WO3 [Pm-3m], -1% uniaxial strain along [110] by PET-OMAD-S (machine-learned potential) (remark: without LO-TO splitting) -> highest Γ-point phonon frequency 597 cm⁻¹
antifluorite Mg2Ge [Fm-3m] by HSE03 -> calculated band gap 0.4 eV; vs expt.: band gap = 0.54 eV (antifluorite, 298 K)
LiKHI [P4mm], biaxial ε∥ = -1.5%, (100) plane by DFT (PBE) -> V/N 27 Å³/atom
TlFeNbO4 [P4322] by PBE+U -> max. atomic spin moment ms 3.760 μ_B
MnRu3Pt2Pd2 intermetallic [Pmmm] by DFT-LDA (remark: not the ground state) -> net magnetic moment μ 0.1 Bohr magnetons per atom
beta-InSe by PBEsol0 -> calculated min. direct gap 1.598 eV; vs expt.: band gap = 1.34 eV (single crystal, 17 K, optical absorption edge)
gold gallium selenide AuGaSe2 [P3m1], cell parameters taken from AuInSe2 by revPBE -> near-Fermi-level density of states (DOS, window half-width ≈ 0.2 eV) 0.234 states/eV per atom
Ga7N2P5 [R3m], biaxial ε∥ = +1.5%, (0001) plane by PET-OMat-S (machine-learned potential) -> V/N 19 Å³/atom